Simulation summary

When Pd2InS3 (P-3m1, no. 164) is calculated with DFT-HSE06, the calculated band-gap energy (incl. SOC) is 0.00 eV.

We ran DFT-HSE06 on Hf2TiNi4As4 (Pm, no. 6) and found that its calculated band-gap energy (incl. SOC) is 0.00 eV.

When La6Ga11NbO28 (C2, no. 5) is calculated with DFT-HSE06, the calculated band-gap energy (incl. SOC) is 5.01 eV. As measured, La3Ga5.5Nb0.5O14 (Ca3Ga2Ge4O14 type, trigonal (also called orthorhombic in the paper), P321) has a band gap of 3.95 eV (powder, 300 K, UV-vis absorption).

We ran DFT-HSE06 on LaAcNi2Sb2 (P-3m1, no. 164) and found that its calculated band-gap energy (incl. SOC) is 0.00 eV.

When HfZn2Al (P4/mmm, no. 123) is calculated with DFT-r2SCAN, the calculated band-gap energy (incl. SOC) is 0.00 eV.

We ran r2SCAN+rVV10 on AuInTe (P3m1, no. 156) and found that its calculated band-gap energy (incl. SOC) is 0.00 eV.

We ran DFT-HSE06 on Au2InTe3 (Cc, no. 9) and found that its calculated band-gap energy (incl. SOC) is 0.00 eV.

When Y2CuSn6 (Cmmm) is calculated with DFT-r2SCAN, the calculated band-gap energy (incl. SOC) is 0.00 eV.

We ran DFT-r2SCAN on Pd4AlSb (Pnma, no. 62) and found that its calculated band-gap energy (incl. SOC) is 0.00 eV.

When Sc4SnN2S (P-6m2, no. 187) is calculated with DFT-HSE06, the calculated band-gap energy (incl. SOC) is 0.00 eV.

We ran DFT-HSE06 on Ca2IrP2 (C2/m, no. 12) and found that its calculated band-gap energy (incl. SOC) is 0.00 eV.

When La2Y4Sn3O2 (I4/mmm, no. 139) is calculated with DFT-r2SCAN, the calculated band-gap energy (incl. SOC) is 0.00 eV.

We ran DFT-r2SCAN on MgPa4O10 (I4/m, no. 87) and found that its calculated band-gap energy (incl. SOC) is 0.00 eV.

When Ni2Ir (Cm, no. 8) is calculated with DFT-r2SCAN, the calculated band-gap energy (incl. SOC) is 0.00 eV.

When YBi5 (Cmmm, no. 65) is calculated with r2SCAN+rVV10, the calculated band-gap energy (incl. SOC) is 0.00 eV.

We ran DFT-r2SCAN on Li4AlIrO6 (C2, no. 5) and found that its calculated band-gap energy (incl. SOC) is 0.00 eV.